| Crystal | Space group | Method | Mean atomic volume [A^3/atom] | expt. |
|---|---|---|---|---|
| tetragonal LiMnPO4 (lithium manganese phosphate) | I-4 | DFT-PBEsol | 12.4 | LiMnPO4 (Pnma): volume = 10.81 Å³/atom (diffraction) |